DFT results

beta-PbO (No. 57), +3.6% (100) biaxial strain, out-of-plane dimension fixed / MGGAC / computed electronic band gap 2.55 eV [expt.: unstrained PbO (Pbcm): band gap = 2.7 eV (at an unstated temperature)]
Co3 Fe4 Ni1 (No. 139), at the lattice parameters of Fe4Ir3Ni / PBEsol+DMFT / computed electronic band gap 0.00 eV